Computed values

Sr2CaTi3O9 in P4/mmm was studied in DFT-HSE06, where its calculated energy band gap equals 3.37 eV.

SnSe3 in #11 was studied in DFT-HSE06, where its calculated energy band gap equals 0.00 eV.

Mg8ScIr7F48 in #148 was studied in DFT-HSE06, where its calculated energy band gap equals 0.00 eV.

Li2LaGe2 in #139 was studied in DFT-r2SCAN, where its calculated energy band gap equals 0.00 eV.

In experiments on CaMoO4 (tetragonal scheelite, I41/a), the band gap is 3.79 eV (powder, UV-vis diffuse reflectance). CaMoO4 in I41/amd was studied in r2SCAN+rVV10, where its calculated energy band gap equals 4.18 eV.

Within r2SCAN+rVV10, KGaTe2 in #122 is found to have a calculated energy band gap of 1.76 eV.

Within DFT-HSE06, SrNdAlO4 in #63 (remark: 4f levels left out) is found to have a calculated energy band gap of 4.59 eV.

Within r2SCANh, Ti15NbS32 in #166 is found to have a calculated energy band gap of 0.00 eV.

Nd3CuGe3 in #12 was studied in DFT-r2SCAN (remark: 4f levels left out), where its calculated energy band gap equals 0.00 eV.

SmSnF7 in P21/c was studied in GW (G₀W₀@r2SCAN) (remark: 4f levels left out), where its calculated energy band gap equals 9.98 eV.

Within DFT-r2SCAN, Zr4IrCu in I422 is found to have a calculated energy band gap of 0.00 eV.

Cu10Hg3Cd2Sn5S20 in #5 was studied in DFT-HSE06, where its calculated energy band gap equals 0.82 eV.

Nb3Se2 in P-3m1 was studied in r2SCAN+D4, where its calculated energy band gap equals 0.00 eV.

Within DFT-HSE06, Pb4Hf3TeO13 in #160 is found to have a calculated energy band gap of 2.57 eV.

PtGeS in #29 was studied in HSE06 with spin-orbit coupling, where its calculated energy band gap equals 1.44 eV.

When AgI (F-43m) is measured, the band gap is 2.8 eV (zincblende). Within DFT-r2SCAN, γ-AgI is found to have a calculated energy band gap of 1.82 eV.

Within DFT-HSE06, Cu3HgTe2 in C2/m is found to have a calculated energy band gap of 0.00 eV.

Within DFT-HSE06, ordered SnSe0.5S0.5 in #26 is found to have a calculated energy band gap of 0.87 eV.

Within DFT-HSE06, ordered ZnTe0.8S0.2 in #44 is found to have a calculated energy band gap of 1.97 eV.

Within HSEsol, Li24Nb7WO32 in #8 is found to have a calculated energy band gap of 1.60 eV.

Ag2CdSnTe4 in #121 was studied in DFT-HSE06, where its calculated energy band gap equals 0.58 eV.

In the lab, Ag2GeO3 (phase not stated) shows a band gap of 1.8 eV. Within DFT-HSE06, Ag2GeO3 in #19 is found to have a calculated energy band gap of 1.25 eV.

Within HSE06+D3, Sr(AsF6)2 in #115 is found to have a calculated energy band gap of 8.25 eV.

Within evGW0, MgGa2Te4 in #82 is found to have a calculated energy band gap of 2.69 eV.

InGa26N27 in #225 was studied in r2SCANh, where its calculated energy band gap equals 1.88 eV.

Experiment gives CsPrZnTe3 (Cmcm) a band gap of 2.12 eV (orthorhombic, approximate). Within DFT-HSE06, CsPrZnTe3 in Cmcm (remark: 4f levels left out) is found to have a calculated energy band gap of 2.09 eV.

BaCu4S4 in #164 was studied in r2SCANh, where its calculated energy band gap equals 0.08 eV.

MnVOF5·4H2O in P1 was studied in HSE06+D3, where its calculated energy band gap equals 2.71 eV.

Within evGW0, LaSeS in #14 is found to have a calculated energy band gap of 0.61 eV.

Within r2SCAN+rVV10, OsIn3 in #136 is found to have a calculated energy band gap of 0.55 eV.

Ca7Hf12SnO32 in #8 was studied in DFT-HSE06, where its calculated energy band gap equals 3.96 eV.

LaPd6Sn4 in #187 was studied in DFT-PBEsol, where its calculated energy band gap equals 0.00 eV.